{"compound": "AuMgPb8", "space_group": "#21", "method": "MACE-MPA-0 (machine-learned potential)", "average volume per atom [Å^3/atom]": 30.7}
{"compound": "CsRbAgInF6", "space_group": "F-43m", "method": "DFT (PBEsol)", "average volume per atom [Å^3/atom]": 18.0}
{"compound": "2H-WSe2", "system": "-0.8% biaxial strain in the (0001) plane", "method": "PET-OMAD-S+D3(BJ) (machine-learned potential)", "average volume per atom [Å^3/atom]": 18.6, "experiment": "unstrained WSe2 (P63/mmc): volume = 20.15 Å³/atom (diffraction)"}
{"compound": "InGaTe2", "space_group": "I222", "method": "DFT (PBE)", "average volume per atom [Å^3/atom]": 31.0}